How well do first-principles methods describe CsVP2O7 (P21/c)?

Volume
- calculated, r2SCAN+U: 14.27 Å³/atom
- experiment: 14.11 Å³/atom (diffraction)